DFT results

PBE+D3(BJ) predicts that rhombohedral Cs2Rb2PI (space group R-3m) has a shear modulus (Hill average) of 3.24 GPa, a Young's modulus (Hill average) of 8.64 GPa, an elastic constant C11 of 14.31 GPa, an elastic constant C12 of 8.66 GPa, an elastic constant C13 of 6.03 GPa and an elastic constant C33 of 9.92 GPa.
PET-OMAD-S (machine-learned potential) gives orthorhombic Cd2MgSSe2 (space group Imm2) (-3.6% equibiaxial strain in (001)) a lowest optical phonon at the zone centre (negative if imaginary) of 36.44 cm⁻¹.
DFT-PBE gives tetragonal ZrAl2SrO6 (space group P4/mmm) (at 8 GPa) a mean electron effective mass of 0.60 electron masses.
DFT-PBEsol predicts that rhombohedral Co4FeCrGe2 (space group R-3m) has a theoretical band gap of 0.00 eV.
DFT-PBEsol predicts that LiAgB2C2 (space group Imm2) has a theoretical band gap of 0.00 eV.
DFT-PBEsol gives tetragonal Co2RuSi6 (space group I4/mmm) a density of states within about 0.2 eV of the Fermi level of 0.399 states/eV per atom.
PBE0 gives trigonal Ti2Si3C5 (space group P3m1) a theoretical band gap of 2.62 eV.
DFT-PBEsol gives orthorhombic Ta2CS (space group Amm2) a longest distance from C to its first shell of neighbours of 2.302 Å.
DFT-PBE predicts that Hf3Ti5N8 (space group P4mm) has a density of states within about 0.4 eV of the Fermi level of 0.410 states/eV per atom and an energy relative to the Pmmm order of -4.280 meV/atom.
DFT (LDA) gives wurtzite AlP ([11-20] axis strained uniaxially by +2%) an energy relative to the unstrained cell of 3.175 meV/atom and a uniaxial stress, positive in tension of 2.525 GPa.
DFT-PBEsol predicts that rhombohedral AgHV2O6 (space group R3) has a hole mass (harmonic mean over directions) of 1.657 m_e.
DFT (LDA) predicts that orthorhombic WGeSi (space group Cmcm) ([100] axis strained uniaxially by -1.6%) has a density of states within about 0.2 eV of the Fermi level of 0.160 states/eV per atom, an energy relative to the unstrained cell of 5.280 meV/atom and a uniaxial stress, positive in tension of -7.482 GPa.
DFT (r2SCAN) predicts that monoclinic ordered Si0.5Ge2.5N4 (space group Pm) ([001] axis strained uniaxially by -0.75%) has a theoretical smallest direct gap of 3.053 eV.
DFT (r2SCAN) gives monoclinic Sc2O3 (space group C2/m) (in the In2O3 lattice) a highest zone-centre vibration of the computed cell of 616.0 cm⁻¹.
DFT-PBE gives tetragonal InBSb2 (space group P-4m2) ([001] axis strained uniaxially by +3%) (remark: doubtful) a density of states within about 0.2 eV of the Fermi level of 0.132 states/eV per atom.
Experimentally, AlLaO3 (amorphous) has a band gap of 5.6 eV. LDA (VWN) predicts that trigonal AlLaO3 (space group P3m1) has a theoretical band gap of 2.34 eV.
In experiments on LaN (Fm-3m), the volume is 18.62 Å³/atom (diffraction). PET-MAD-S 1.6 (machine-learned potential) predicts that NaCl-type LaN has a volume of 17.9 Å³ per atom.
DFT (r2SCAN) predicts that orthorhombic HfCoCsF7 (space group Cmcm) has a largest spin moment on one atom of 2.780 μB.
DFT-PBE gives hexagonal CdGeAs4P2 (space group P-6m2) (at 3 GPa) a volume of 19.0 Å³ per atom.
DFT (r2SCAN) gives Ti3CN2 (space group Cmmm) a formation energy of -1.70 eV per atom.
In experiments on unstrained Ga2O3 (corundum, R-3c), the smallest direct gap is 5.32 eV. HSE06@PBE gives α-Ga2O3 (space group R-3c) (-1.6% biaxial strain in the (0001) plane) a theoretical smallest direct gap of 4.822 eV.
Experimentally, Mn2LiO4 (Fd-3m) has a formation enthalpy of -1381 kJ/mol (298 K). DFT-PBEsol predicts that orthorhombic Mn2LiO4 (space group Imma) (remark: not the ground state) has a formation energy of -1.72 eV per atom.
PET-OMat-S (machine-learned potential) predicts that tetragonal MnKP (space group P4/nmm) ((001) in-plane biaxial strain of +3%, no out-of-plane cell relaxation) (remark: not the ground state) has an energy relative to the unstrained cell of 5.731 meV/atom and a mean in-plane stress, positive in tension of 1.127 GPa.
r²SCAN+rVV10 predicts that rhombohedral Ti2BiScO6 (space group R3) has a net magnetic moment of 0.20 μB per atom.